Formula	Symmetry	System	Functional	Mean atomic volume [Å³ per atom]	measured
monoclinic ZrO2	P21/c	-3.6% uniaxial strain along [010]	PET-OMat-S (machine-learned potential)	12	unstrained ZrO2 (P21/c): volume 11.74 Å³/atom (diffraction)
LaYZnAl	Imm2	-	PBEsol	24	-
Ga3AlPN3	Pm, No. 6	+1.6% strain applied along the [100] axis	PBEsol	13	-
ordered Ge0.9Si0.1	R3m, No. 160	-	r2SCAN	23	-
ordered In0.5Al0.5P0.25As0.75	P-4m2, No. 115	+2% (110) biaxial strain	PBEsol	25	-
NiBiIn4	P4/mmm, No. 123	-	r2SCAN	25	-
ordered In0.5Al0.5P0.75As0.25	R3m, No. 160	-	r2SCAN	24	-
ordered In0.5Al0.5N	R-3m, No. 166	+0.8% (11-20) biaxial strain	LDA	10	-